compound  symmetry  case  expt.  functional  remark  result
silicon dioxide (SiO2)  Ima2, #46  biaxial ε∥ = +2.25%, (100) plane  -  PBEsol  doubtful  hole effective mass (harmonic mean over directions) 3.673 m0
Ca1 Cr2 O8 Si2  P-3c1, #165  -  -  r2SCAN  -  net magnetization 0.00 Bohr magnetons per atom
Hf3 Nb1 O8  Cmmm, #65  -  -  MACE-MPA-0 (machine-learned potential)  -  bulk modulus K 266 GPa
Ag1 In3  I4/mmm, #139  -  -  PBEsol  -  a-axis length 4.471 Å; unit cell dimension c 8.938 Å; density 8.406 g cm⁻³; nearest-neighbor distance averaged over all atoms 3.161 Å
La4 N2 Te3  Pnnm, #58  -  -  HSE06@PBE  -  computed direct band gap 1.337 eV
TiIn3N4  Pm-3m  -  -  SevenNet-l3i5 (machine-learned potential)  -  average volume per atom 12.1 Å3/atom
Sr2SbCl  P3m1  -  -  PBEsol  -  density 3.582 g cm⁻³; nearest-neighbor distance averaged over all atoms 3.029 Å; a-axis length 4.803 Å; unit cell dimension c 7.715 Å; mean radius of the first coordination shell around the strontium site 3.175 Å
Ge3 Pb2 Si1  P3m1, #156  biaxial ε∥ = +2%, (0001) plane  -  PBE  -  average volume per atom 30.1 Å3/atom
C2 Co1 Ge1 Mn4  Fmm2, #42  -  -  PBE  -  net magnetization 0.12 Bohr magnetons per atom
Au1 In4  I4/mmm, #139  -  -  r2SCAN  -  formation energy from the elements -0.06 eV atom⁻¹
Co1 Hf1 Ni1 Si2  F222, #22  F222-ordered  -  PBE  -  DOS within ~0.4 eV of EF 0.648 states/eV per atom; energy relative to the ordered I-4m2 structure -5.077 meV per atom
Mo1 Nb2 Se8 W1  Pmm2, #25  -1.5% [001] uniaxial strain  -  PBE  doubtful: the average over energy may be far from the value at the Fermi level itself, and can even change the other way  DOS within ~0.4 eV of EF 0.468 states/eV per atom
Ti3AlB  Pm-3m  -3.6% uniaxial strain along [110]  -  SevenNet-0 (machine-learned potential)  -  strain-induced change in total energy 6.597 meV per atom; σ_uniaxial (tensile > 0) -4.114 GPa
cubic magnesium stannide  -  -  highest zone-centre phonon 221 cm⁻¹ (antifluorite, ceramic, 300 K, Raman spectroscopy)  optB86b-vdW  without LO-TO splitting  highest optical phonon frequency at Γ 214 cm-1
B2 Fe1 Ni1  I-4m2, #119  -  -  PBEsol  -  DOS within ~0.2 eV of EF 0.605 states/eV per atom; degree of spin polarisation around EF -51.43 %; max. atomic spin moment ms 0.969 μB
Al1 Ga3 In2 Sb6  P3m1, #156  biaxial ε∥ = +1%, (0001) plane  -  rev-vdW-DF2  -  strain-induced change in total energy 1.810 meV per atom; ⟨σ∥⟩ (tension positive) 0.948 GPa
Ba2 O9 Sr1 Ti3  Amm2, #38  -  -  PBEsol  -  computed band gap 2.00 eV
Ag2 Br1 I1  Imma, #74  -  -  PBE+D3  -  computed band gap 0.58 eV
Al1 Ga1 In2 Se6  P-6m2, #187  -  -  MACE-MPA-0 (machine-learned potential)  -  modulus of rigidity (Hill average) 13.57 GPa; Young's modulus (Voigt–Reuss–Hill average) 37.76 GPa; elastic tensor component C11 77.78 GPa; elastic tensor component C12 68.37 GPa; elastic tensor component C13 32.43 GPa; elastic tensor component C33 97.71 GPa
silver cobalt oxide (AgCoO2)  R-3m, #166  -  -  PBE+U  -  average volume per atom 10.8 Å3/atom
Hf1 N4 Nb3  R-3m, #166  under an applied pressure of 8 GPa  -  AM05  -  DOS within ~0.2 eV of EF 0.383 states/eV per atom
2H-tungsten telluride  P63/mmc, #194  biaxial ε∥ = +1.6%, (0001) plane  -  rev-vdW-DF2  -  ⟨σ∥⟩ (tension positive) 2.328 GPa
Ag3 Au3 Sn2  Pm, #6  -  -  LDA  -  average volume per atom 18.0 Å3/atom
rutile MgF2  P42/mnm  +0.8% uniaxial strain along [110]  unstrained MgF2 (P42/mnm): band gap 12.4 eV (reflectance)  vdW-DF-C09  -  computed band gap 6.82 eV